First-principles data

At the MACE-MPA-0 (machine-learned potential) level, CaTiO2Se (P4/mmm) shows a formation enthalpy of -2.37 eV/atom.
According to PBE, CaCuV4O12 (P-1) has an average volume per atom of 13.9 Å³ per atom.
At the revTPSS level, Fe2CoGa (Fm-3m) shows a density of states within about 0.2 eV of the Fermi energy of 0.924 states/eV per atom, an average electron speed at the Fermi level of 3.277 10⁵ m/s, a spin polarisation of the electronic states near the Fermi level of -54.09 % and a largest on-site spin moment of 2.183 μB.
According to LDA, MnFePtNi (Cmmm) (at 4.5 GPa) has a spin polarisation of the electronic states near the Fermi level of -1.47 % and a largest on-site spin moment of 2.286 μB.
According to GFN1-xTB (tight binding), TiO2(B) (C2/m) (-0.8% biaxial strain in the (001) plane) has an average volume per atom of 10.5 Å³ per atom. Measurements on unstrained TiO2 (P42/mnm) find a volume of 10.39 Å³/atom (300 K, diffraction).
According to SevenNet-0 (machine-learned potential), HfWN2 (P3m1) has an average volume per atom of 10.8 Å³ per atom.
At the PET-OMat-S (machine-learned potential) level, TaNbTiSi6 (P2) shows a bulk modulus of 164 GPa.
At the PBE level, CrMnO4 (Cmmm) shows a net magnetic moment μ of 0.16 μ_B/atom. Experimentally, Mn0.5Cr0.5O2 (alloy, orthorhombically distorted rutile, CaCl2 type, Pnnm) has a saturation moment per atom of 0.107 μB.
According to LDA, ordered MoS0.75SeTe0.25 (P3m1) has a calculated E_g (direct) of 0.657 eV.
At the PET-OMat-S (machine-learned potential) level, WNbAl10 (P312) (-1% axial strain in the [0001] direction) shows an elastic strain energy of 1.055 meV/atom and a uniaxial tensile stress (negative in compression) of -2.120 GPa.
According to PET-MAD-S 1.6 (machine-learned potential), Ti2MoW3Al10 (P4mm) (remark: without LO-TO splitting) has a maximum zone-center phonon frequency (no LO-TO splitting) of 384 cm^-1.
According to r2SCAN+rVV10, PbSrHfSnO6 (Pmmm) (cell parameters taken from BaSrHfSnO6) (remark: doubtful) has a harmonic mean of the directional hole effective masses of 0.637 m_e.
According to PET-OMat-S (machine-learned potential), Ag4CuNiSn2 (Pm) ((010) plane strained biaxially by -3.6%) has an average volume per atom of 17.0 Å³ per atom.
According to LDA, MgSnN2 (R3m) has a mass per unit volume of 5.194 g cm⁻³, a mean nearest-neighbor separation of 2.029 Å, a cell length a of 3.374 Å, a unit-cell parameter c of 16.64 Å and a Sn-site bond length averaged over the 4 nearest neighbours of 2.082 Å.
At the rev-vdW-DF2 level, InGa7N8 (Cmm2) shows a calculated electronic band gap of 0.95 eV.
According to PBE, ordered FeAs0.5Sb0.5 (Amm2) ((001) plane strained biaxially by +3%) has a calculated electronic band gap of 0.00 eV.